{"formula": "SiO₂(101) (α-cristobalite, 4.9 single SiOH/nm²)", "case": "HfCl4 adsorbed, 1.63 nm² supercell", "xc": "rev-vdW-DF2//r2SCAN+rVV10", "remark": "not checked against measurements", "molecular ΔE_ads (negative for binding) [eV]": -0.92}
{"formula": "H penetration into Cu(110)", "case": "1.8 × 10¹⁴ H atoms/cm², from the preferred adsorption site to the preferred site up to 2.15 Å below the surface", "xc": "BEEF-vdW on rescaled rev-vdW-DF2 geometries", "ZPE-uncorrected overall barrier [eV]": 0.85}
{"formula": "Heusler Cu₂HfAl", "measured": "a = 6.172 Å", "xc": "r2SCAN meta-GGA", "lattice parameter a [angstrom]": 6.1604}
{"formula": "amorphous MoO₃ with an OH density of 4.1 nm⁻², as a model of native Mo oxide", "case": "reaction O-H* + HfI4 → O-HfI3* + HI, surface cell area 1.46 nm², p = 10 Pa", "xc": "transition-state theory on r2SCAN+rVV10", "remark": "this method missed its lab check on sticking probabilities; includes a rearrangement of the surface; one patch of a glass that a learned potential made", "Arrhenius activation energy Ea with the adsorbed state as initial state, T = 250 °C [eV]": 0.71, "log10 of the frequency factor for reaction of the adsorbed molecule in s⁻¹ at 250 °C": 13.6, "log10 of the first-order rate constant for reaction of the adsorbed species, in s⁻¹, at 250 °C": 6.7}
{"formula": "pristine TiN(100) compared to amorphous Si₃N₄ bearing NH₂ (4.3 nm⁻²) and NH (4.3 nm⁻²)", "case": "initial uptake of RuO4 after the inhibitor butanethiol (100 Pa; a layer with a one-molecule gap in each cell wherever it stays), precursor supplied at 10 Pa", "xc": "transition-state theory on optB88-vdW//r2SCAN+rVV10 (no better than guessing on published processes)", "remark": "r2SCAN+rVV10 missed its lab check on sticking probabilities; first steps on ideal surfaces, not a film's selectivity; one patch of a glass that a learned potential made; the slab has a lower form; this approach missed its lab check on selectivity; uptake on TiN(100) is rough", "log10 of the uptake rate on TiN(100) over that on Si₃N₄ at 150 °C": 7.0, "log10 of the uptake rate on TiN(100) over that on Si₃N₄ at 250 °C": 6.0}
{"formula": "gas-phase dissociation LaCl2(NHMe)⁺ → LaCl(NHMe)⁺ + Cl", "xc": "ωB97M-V//ωB97X-D3(BJ)", "remark": "not checked against measurements", "energy change on dissociation at 0 K [eV]": 2.69}
{"formula": "a 5-layer stack of MoS2 in AbA BcB CaC BcB CaC stacking", "case": "sites lettered from the bottom, anions in capitals", "xc": "optB86b-vdW", "remark": "not checked against measurements", "lattice const. (fixed to the 1L value) [angstrom]": 3.161, "Eb per interface [meV Å⁻²]": 25.23, "electrostatic potential step Δφ across the slab (vacuum above minus below) [mV]": -119.3, "P_2D (out of plane, positive upward) [pC/m]": -1.056}
{"formula": "PO_ads → O_ads + P_ads step on Si-terminated TiSi₂(111) with the C54 structure", "xc": "rev-vdW-DF2", "transition-state O–P bond length for the bond being broken [angstrom]": 2.08, "ν_imag of the transition state (magnitude, slab frozen) [cm⁻¹]": 252, "net QTAIM charge on the adsorbate in the transition state [e]": -1.89, "E_ZPE(TS) − E_ZPE(IS) [eV]": -0.02}
{"formula": "a-In-Ga-O (cation ratio In:Ga = 1:1)", "case": "O atom (bonded to 2 In and 2 Ga; 3.09 Å from the defect) at interstitial H (charge -1; as H on metal; nearest metals In at 1.8 Å, Ga at 2.1 Å, In at 2.3 Å, Ga at 3.3 Å and In at 3.4 Å)", "xc": "LAK on r2SCAN geometries", "remark": "such values missed their lab check; a learned potential made the glass; usually not the lowest form at this charge", "C_Q(¹⁷O) [MHz]": -1.51}
{"formula": "clean NiAl(110) slab", "case": "C atom (in CO; bonded to O, and to Ni of the surface) of reacted COS (split into CO (on Ni) and S (on Al and Ni)), adsorption density 1.08 nm⁻²", "xc": "RPBE ΔSCF on r2SCAN+rVV10 geometries", "remark": "its lab check passed, but had no case like this; other products may be lower", "C 1s core-level binding energy relative to EF (calibrated against one experimental peak) [eV]": 286.01}
{"formula": "Si dangling-bond defect of the Si_2O≡Si type near the interface of SiO₂ on Si(001)", "case": "1.2 Å into the Si from interface 1, total charge 0, reaction: Si• + NH3 → Si-NH2 + H", "xc": "r2SCAN+rVV10", "remark": "one path at one site in one model; the released atom ends up bonded, not free; an end point may not be fully relaxed; more than one step, with one saddle converged; not checked against measurements", "energy of the transition state with respect to the neutral dangling bond plus free NH₃ [eV]": 0.06}
{"formula": "AlH₂(CH₃) surface species on a RuAl(100) slab with aluminum termination", "xc": "rev-vdW-DF2", "shortest adsorbate-surface Al-Al bond length [angstrom]": 2.60, "d_min(Al–Ru), adsorbate Al to surface Ru [angstrom]": 2.63, "d_min(H–Al), adsorbate H to surface Al [angstrom]": 1.78, "aluminum–carbon bond length in the adsorbate [angstrom]": 1.98, "carbon–hydrogen bond length in the adsorbate [angstrom]": 1.10, "aluminum–hydrogen bond length in the adsorbate [angstrom]": 1.75}
{"formula": "gaseous CH2I2⁺", "case": "doublet, rearranged, cation of: diiodomethane", "xc": "ωB97X-D3(BJ)", "zero-point vibrational energy (ZPVE) [eV]": 0.752, "lowest harmonic frequency [cm⁻¹]": 150, "max. harmonic vib. freq. [cm⁻¹]": 3279}
{"formula": "HfCl₄ on clean anatase TiO₂(001)", "case": "adsorbed as the whole molecule, 0.78 per square nanometre", "xc": "HSE06-D3//r2SCAN+rVV10", "remark": "not checked against measurements; the real surface's reconstruction is left out; a bond of the surface opens", "electronic adsorption energy ΔE_ads, exothermic negative [eV]": -4.45}
{"formula": "tetragonal (P42/nmc) HfO2 with Ti on 6.25% of the cation sites", "case": "clamped to the polar phase's (111) plane at -3% biaxial strain, in its own lowest orientation, one quasi-random Hf30Ti2O64 cell", "xc": "r2SCAN meta-GGA", "remark": "not checked against measurements; the tetragonal cell is distorted, and is tetragonal only on average", "calculated bandgap energy (counting any defect levels) [eV]": 3.76}
{"formula": "orthorhombic Pca2_1 ZrO₂ with La and Ga on 6.25% and 6.25% of the cation sites and compensating V_O on 3.12% of the O sites", "case": "0 GPa, Zr₂₈La₂Ga₂O₆₂ quasirandom supercell, single configuration, single domain, 1-axis on the long axis, 3-axis on the polarization vector as defined from cubic fluorite", "xc": "DFT (PBEsol)", "remark": "not checked against measurements; the polar phase is strongly distorted", "stiffness tensor element c44 [GPa]": 47, "stiffness tensor element c55 [GPa]": 38, "stiffness tensor element c66 [GPa]": 57}
{"formula": "orthorhombic Hf0.5Zr0.5O2 between TiN(111) electrodes with 5.6 more O per nm²", "case": "N atom (bonded to 6 Ti at 2.08 to 2.15 Å; 3.0 Å from the defect's centre; 1.1 Å into the electrode from the electrode's outer plane that the polarization points away from) at an O vacancy (1.3 Å outside the electrode's outer plane that the polarization points away from) in a stack", "xc": "LAK ΔSCF on r2SCAN geometries", "remark": "atoms' shifts narrowly missed their lab check; one small model of the interface; the oxide has a head-to-head domain wall", "N 1s core-level shift (CLS) referenced to the same atom in the defect-free cell [eV]": -0.09}
{"formula": "B in place of one Al atom 2.3 Å below the Al-terminated θ-CuAl2(001) surface", "case": "B relaxes off the site", "xc": "BEEF-vdW on rescaled rev-vdW-DF2 geometries", "remark": "the same calculation in rev-vdW-DF2 missed its lab check on pure metals; metastable, as a structure with a displaced host atom lies lower", "substitutional incorporation energy (B source: gaseous BH₃ minus 3/2 H₂, Al sink: crystalline Al) [eV]": 1.13}
{"formula": "w-AlN", "case": "Hg-on-Al substitution (Hg_Al), total magnetic moment 2 μB for q = +1 and 1 μB for q = 0", "xc": "HISS", "remark": "such values missed their lab check", "Eem for electron capture at q = +1 (vertical, if radiative) [eV]": 4.95, "E_abs for electron photoemission to the conduction band from q = 0 (vertical) [eV]": 6.29, "vertical luminescence energy for valence-band hole capture, initial defect charge 0 [eV]": 0.33, "E_abs for hole photoemission to the valence band from q = +1 (vertical) [eV]": 1.67}
{"formula": "Ru", "sg": "P63/mmc", "case": "free-standing 2.99 nm thick (0001) film, 14 atomic layers, with 7.9 O atoms/nm² adsorbed in an ordered layer on the top face, 300 K, current along [11-20]", "xc": "PBEsol on rescaled r2SCAN geometries", "remark": "not checked against measurements; a slightly lower magnetic state may exist", "conductance per unit width in the ballistic limit (Fermi energy shifted by -0.2 eV) [G₀/nm]": 49.0, "conductance per unit width in the ballistic limit (Fermi energy shifted by -0.1 eV) [G₀/nm]": 49.1, "conductance per unit width in the ballistic limit (Fermi energy shifted by +0.1 eV) [G₀/nm]": 50.8, "conductance per unit width in the ballistic limit (Fermi energy shifted by +0.2 eV) [G₀/nm]": 51.6}
{"formula": "gas-phase reaction Co(vtms)(CO)2(NO) → Co(vtms)(CO)(NO) + CO", "case": "vtms: vinyltrimethylsilane", "xc": "ωB97M-V//PBE0-D3(BJ)", "remark": "this method missed its lab check; the functionals disagree widely; spin-contaminated", "DH_298 (bond dissociation enthalpy) [kJ/mol]": 77.7, "ΔG_rxn at 298 K and 1 bar [kJ/mol]": 31, "ΔG_rxn at 500 K and 1 bar [kJ/mol]": -2, "ΔG_rxn at 700 K and 1 bar [kJ/mol]": -34}
{"formula": "4H-SiC(0001) surface with each topmost Si atom terminated by one H", "case": "band of the torsion of CH3 bonded to Si (2 modes per cell) at the reacting site after the step Si-H* + SiMe3(NMe2) → Si-SiMe3* + HNMe2, cell area 1.0 nm²", "xc": "r2SCAN+rVV10", "remark": "the product may have lower forms; less sure, as it couples to atoms that were held", "harmonic band position averaged over modes with intensities as weights [cm⁻¹]": 316, "harmonic wavenumber with deuterium substituted for hydrogen [cm⁻¹]": 225}
{"formula": "HfN", "sg": "Fm-3m", "case": "randomly placed Cl atoms on N sites, 5.8 per 100 lattice sites, or 12% of the N sites, atoms at rest, averaged over directions", "xc": "LDA + Kubo-Greenwood on PBEsol geometries", "remark": "not checked against measurements", "electrical resistivity in the T → 0 limit [μΩ·cm]": 32.9, "ρ_res/c (c = defect concentration) [μΩ cm per % of sites]": 5.7}
{"formula": "neutral Al atom interacting with a neutral Ga atom in vacuum", "case": "lowest electronic state found, unrestricted calculation", "xc": "scalar-relativistic r2SCAN", "excess of α over β electrons at an interatomic distance of 1.1 Å": 2, "excess of α over β electrons at an interatomic distance of 1.2 Å": 2, "excess of α over β electrons at an interatomic distance of 1.3 Å": 2, "excess of α over β electrons at an interatomic distance of 1.4 Å": 2, "excess of α over β electrons at an interatomic distance of 1.5 Å": 2, "excess of α over β electrons at an interatomic distance of 1.6 Å": 2}